| Formula | Symmetry | System | Functional | Result | measured |
|---|---|---|---|---|---|
| SiSe2 | I-42d | - | r2SCAN | formation energy -0.50 eV per atom | SiSe2 (Ibam): formation enthalpy -180 kJ/mol (298 K, thermochemical tables) |
| Cu2Sb-type manganese aluminum germanide | #129 | (111) surface | r2SCAN | surface energy 1.20 J/m² | - |
| Ti5V2B6C3 | #65 | isolated Cu solute atom | r2SCAN | heat of solution of Cu 1.36 eV; heat of solution of Cu at saturation 1.36 eV; change of volume by one atom of Cu 0.0 Å³; excess of the heat at saturation over that from the element 0.00 eV | - |
| HfSiO4 | I41/amd | interstitial H | the study of a defect in DD-RSH-CAM (with r²SCAN's lattice and size correction) | defect's donor level by DD-RSH-CAM, below the conduction-band bottom 3.03 eV; defect's acceptor level by DD-RSH-CAM, above the valence-band top 5.89 eV; defect's deepest level by DD-RSH-CAM, from the nearer band edge 3.03 eV; formation energy of interstitial H⁺ at the valence-band top, from H2 gas, by DD-RSH-CAM -3.15 eV | - |